C16H16CdN6O8 (P-1): calculated and measured properties

Volume: expt.: 9.49 Å³/atom (173 K, diffraction) | calculated: r2SCAN+rVV10 9.11 Å³/atom